Calculated properties

| formula | symmetry | case | theory | remark | result | experiment |
|---|---|---|---|---|---|---|
| MnCoNi6 | C2/m | neutral H interstitial, 32-atom cell | HSE | doubtful: the cells may be in different spin or electronic states, so their differences needn't come from the stated change | net spin magnetic moment per cell 42.2 μB | - |
| Li4BaSrO4 | No. 12 | - | GGA-PBEsol | doubtful | reciprocal of the direction-averaged inverse hole effective mass 1.458 mₑ; Hill shear modulus 26.38 GPa; Young's modulus (Voigt–Reuss–Hill average) 69.43 GPa; Hill-averaged Poisson ratio 0.316; longitudinal sound speed in the polycrystalline material 4.873 km/s; S-wave velocity of the polycrystalline material 2.527 km/s | - |
| Zn2Al3 | P-3m1 | (10-10) surface, 9.7 Å film | DFT-LDA | doubtful | electronic DOS in a window of about ±0.2 eV centered on the Fermi energy 0.369 states/eV per atom | - |
| Ba5SnS6 | No. 12 | - | HSE | - | theoretical maximum gap around the Fermi energy 2.587 eV; theoretical ε(lowest unoccupied) − ε(highest occupied) 2.587 eV | - |
| K2B2S7 | No. 2 | Sr(K) defect, sublattice concentration 1/8 | BLYP+D3(BJ) | - | theoretical ε(lowest unoccupied) − ε(highest occupied) 0.513 eV | - |
| Ni6Ag2Co3CuSn4 | No. 8 | - | r²SCAN | - | electronic DOS in a window of about ±0.4 eV centered on the Fermi energy 0.649 states/eV per atom; spin polarisation of the electronic states near the Fermi level -26.06 %; largest atomic spin magnetic moment 1.770 μB | - |
| beta-NaFeO2-type lithium thioindate | - | - | HSE | - | mean atomic volume 22.9 Å³ per atom | volume = 22.43 Å³/atom (diffraction) |
| Ti5NbAl6 | No. 71 | (001) facet, film 5.9 angstroms in thickness | r²SCAN | - | electronic DOS in a window of about ±0.2 eV centered on the Fermi energy 0.998 states/eV per atom | - |
| Ti3Nb2Ru5 | P2/m | - | GGA-PBEsol | - | formation energy from the elements -0.53 eV atom⁻¹ | - |
| CsRbHgTe | No. 216 | neutral Vac(Rb) defect, simulation box of 32 atoms | DD-RSH-CAM | - | theoretical maximum gap around the Fermi energy 1.308 eV; theoretical ε(lowest unoccupied) − ε(highest occupied) 0.771 eV; net spin magnetic moment per cell 1 μB; largest atomic spin magnetic moment 0.184 μB | - |
| Mo3VS3Se5 | No. 156 | As(Se) defect (site 4 of 5), sublattice concentration 1/15 | r²SCAN | doubtful: it includes the strain energy of another functional's geometry | ΔE_sub 1.62 eV | - |
| MgZr4Se8 | No. 12 | S(Se) defect (site 1 of 3), sublattice concentration 1/16 | r²SCAN | - | ΔE_sub -0.35 eV | - |